DFT results

| compound | symmetry | case | functional | remark | atomic volume [A^3/atom] | experiment |
|---|---|---|---|---|---|---|
| AlB2-type PuB2 | P6/mmm | +3% uniaxial strain along [0001] | DFT (LDA) | not the ground state | 10.8 | unstrained PuB2 (P6/mmm): volume = 11.38 Å³/atom (diffraction) |
| NaMg2AlSeS3 | No. 8 | - | DFT-PBEsol | - | 23.3 | - |
| rhombohedral S | No. 148 | - | rev-vdW-DF2 | - | 22.5 | volume = 23.56 Å³/atom (183 K, diffraction) |
| ordered Cd0.5Mg0.5Se | No. 156 | - | PET-OMat-S+D3(BJ) (machine-learned potential) | - | 27.3 | - |
| Mg2CdZnS4 | No. 8 | ordered R3m structure | DFT-HSE06 | - | 22.6 | - |
| ordered BeS0.2Te0.8 | No. 44 | - | DFT-r2SCAN | - | 20.9 | - |
| FeCo2PtN | P4/mmm | +1% biaxial strain in the (001) plane | DFT (LDA) | - | 10.5 | - |
| Pd2NiSi4 | C2/m | +0.8% uniaxial strain along [100] | MACE-MPA-0 (machine-learned potential) | - | 15.0 | - |
| BeZn2SeTe2 | No. 156 | - | TPSSh | - | 24.6 | - |
| Ag5Au2 | I4/mmm | -1% biaxial strain in the (100) plane | EAM (force field) | - | 16.9 | - |
| ordered Pd5Se0.5S3.5 | No. 1 | uniaxial [010] strain of -2% | DFT-PBEsol | - | 16.5 | - |
| rock-salt InAs | No. 225 | pressurized to 3 GPa | DFT-PBEsol | - | 21.7 | InAs (F-43m) at ambient pressure: volume = 27.79 Å³/atom (diffraction) |
| Ni2Cu2Al3 | No. 107 | ε_biax = -2.4% in the (001) plane | DFT-PBEsol | - | 11.9 | - |
| LiZrNiIn | F-43m | - | DFT-PBEsol | - | 15.4 | - |
| Mo2CrMn | Fm-3m | - | DFT-PBEsol | - | 13.1 | - |
| beta-TaNO | No. 14 | pressurized to 20 GPa | DFT-r2SCAN | - | 10.0 | TaNO (P21/c) at ambient pressure: volume = 10.66 Å³/atom (diffraction) |